ωB97M-V/SMD//B3LYP-D4 run on the aqueous cleavage of the Si-Ge bond of SiH2(GeH3)-GeH3 (a cluster model of SiGe) by acid hydrolysis with H3O⁺, 3 further explicit waters, etchant at 1 mol/L, direct path with no adduct (remark: this method missed its lab check; probably too high, as the hydronium must stay beside the bond; ωB97M-V's barriers for Ge and SiGe are far above those from measured etch rates) finished: gas-phase electronic contribution to the activation free energy at 25 °C = 220.4 kJ/mol, continuum solvation contribution to the Gibbs energy of activation at 25 °C = -113.3 kJ/mol, zero-point energy contribution to the Gibbs free energy of activation at 25 °C = 1.1 kJ/mol, thermal correction to ΔH‡ at 25 °C (ZPE not included) = -4.5 kJ/mol, −TΔ‡S (25 °C) = 61.8 kJ/mol
r²SCAN with semicore states run on amorphous In-Ga-Zn oxide (In:Ga:Zn = 2:2:1), O atom (bonded to 2 In and 1 Zn at 1.93 to 2.06 Å), defect-free, quenched sample 6 (remark: such values missed their lab check; a learned potential made the glass; the sign means little, as η is near 1) finished: NQCC C_Q for ¹⁷O = -4.32 MHz
ωB97M-V//r²SCAN+rVV10 run on amorphous HfO2 film surface with an areal OH density of 6.7/nm², bis(ethylcyclopentadienyl)ruthenium adsorbed on a full inhibitor layer of butanethiol (bound by BuSH + OH* → C4H9S* + H2O; 3.3 per nm²), in-plane cell area 1.19 nm² (remark: not checked against measurements; one patch of a glass that a learned potential made) finished: adsorption energy of the intact molecule, negative when bound = -0.96 eV
B2GP-PLYP-D3(BJ)//ωB97X-D3(BJ) run on gaseous ZrF2Cl2, name: dichlorodifluorozirconium (remark: not checked against measurements) finished: adiabatic IE = 11.42 eV, EA_vert = 0.19 eV, adiabatic electron affinity (AEA) = 1.12 eV, E(neutral) − E(anion) at the anion's equilibrium geometry = 2.09 eV
harmonic transition-state theory on RPBE//rev-vdW-DF2 run on reaction CH2C* → CH2* + C* on N-terminated ε-TaN(10-11) finished: lg(k_fwd/s⁻¹) at 200 °C = -8.5, lg(k_fwd/s⁻¹) at 300 °C = -4.7, lg(k_fwd/s⁻¹) at 400 °C = -2.0, base-10 logarithm of the per-site reverse rate constant in s⁻¹ at 300 °C and unit coverages = -1.1
hybrid DFT (HSE06) run on N_O-H complex near the a-HfO2/a-InGaZn4O7 interface, 2.7 Å into the a-InGaZn4O7 from interface 1 (remark: one site in one model; a metastable level; the glass itself may hold the carrier; the passivant doesn't stay bonded at the defect; includes a wider rearrangement of the stack; its depth differs with its charge; this method missed its lab check) finished: +4/+3 CTL referenced to the VBM of amorphous InGaZn4O7 = 2.00 eV, +3/+2 CTL referenced to the VBM of amorphous InGaZn4O7 = 2.21 eV
HISS run on N-for-O substitution in amorphous In-Ga oxide with 1 In to every 2 Ga, O site originally coordinated by Ga (1.83 Å) and two In (2.06, 2.15 Å), EF at the CBM, referenced to ½N2 and ½O2 (remark: a learned potential made the glass; not checked against measurements, and a related check on crystals missed; one site in one model) finished: ΔEf (charge +1) = 5.53 eV, ΔEf (charge -1) = 2.76 eV
r²SCAN+rVV10//rev-vdW-DF2 run on an adlayer of atomic F on Ni-terminated δ-Ni2Si(100) (axes b < a < c), 1.05 nm² cell (remark: not checked against measurements) finished: average formation energy per adsorbed species at 1.0 per square nanometre, relative to F2 in the gas phase = -3.72 eV, average formation energy per adsorbed species at 3.8 per square nanometre, relative to F2 in the gas phase = -3.68 eV
hybrid DFT (HSE06) run on β-Si3N4, Ir interstitial, M_tot = 0 μ_B at q = -1, M_tot = 1 μ_B at q = -2 (remark: one charge is never the lowest (negative U)) finished: transition level ε(1-/2-) measured from the VBM = 4.95 eV, transition level ε(1-/2-) measured down from the CBM = 0.81 eV
rev-vdW-DF2 run on the reaction AlH3Cl* + Rh(CO)2* → RhH(CO)2* + AlH2Cl* on Al/Rh-terminated RhAl(110) (remark: this method puts whole depositions too far uphill) finished: reaction energy at infinite separation of the adsorbed species = -0.03 eV
HSE06 on r²SCAN+rVV10 geometries run on Pca2₁ Hf0.5Zr0.5O2 with 6.25% Si on the cation sites, (001) film, -3% biaxial strain, Hf15Zr15Si2O64 SQS cell, homogeneous polarization switching with polar and spacer layers interchanged finished: calculated band gap (at the transition state) = 5.7 eV
RPBE on r²SCAN+rVV10 geometries run on one Sn atom on free-standing monolayer 1H-MoSe2 with a vacancy of one Mo and three of its Se neighbours (cut from the upper face) (remark: not checked against measurements; the top is a crossing of two electronic states; assumes that the spin changes freely; leaving the opening costs more) finished: activation energy for passing through the sheet from above, starting from the landing site = 0.34 eV, penetration barrier from below, relative to the landing site = 0.41 eV
r²SCAN-D4//ωB97X-D3(BJ) run on gas-phase dissociative ionization e⁻ + c-C3H6 → C3H5⁺ (SMILES [CH]1CC1) (rearranged) + H + 2 e⁻, parent molecule: cyclopropane finished: thermochemical threshold at 0 K = 11.43 eV
RPBE run on 9R Li finished: cell parameter a = 3.0987 Å, c = 22.7807 Å [expt.: a = 3.101, c = 22.765 Å (20 K, diffraction)]
ωB97M-V/SMD//B3LYP-D4 run on breaking of the In-O bond in a cluster model of In2O3, In(OH)2(H2O)-OIn(OH)2(H2O), on reaction with NH3 in the aqueous phase, 3 additional explicit water molecules, 1 M etchant, pathway in which the metal first binds the incoming group (remark: this method missed its lab check; the metal has fewer neighbors than in many solids, so may react far more easily than its film; the metal may hold too few waters; ωB97M-V's barriers on metals are below measured ones; forms with a further bridge, which can be much lower, were left out) finished: effective activation Gibbs energy at 25 °C (maximum rise above the lowest preceding minimum, reactants included) = 43.6 kJ/mol, lg(k/s⁻¹) per bond from Eyring theory at 25 °C and c(etchant) = 1 mol/L = 5.2
r²SCAN with semicore states run on a-In–Ga–Zn–O with cation ratio In:Ga:Zn = 1:3:6, Ga atom (bonded to 4 O at 1.83 to 1.92 Å) (the lower in coupling of 2 such), defect-free quenched configuration #1 (remark: such values missed their lab check; a learned potential made the glass) finished: gallium-71 quadrupolar coupling C_Q = 14.0 MHz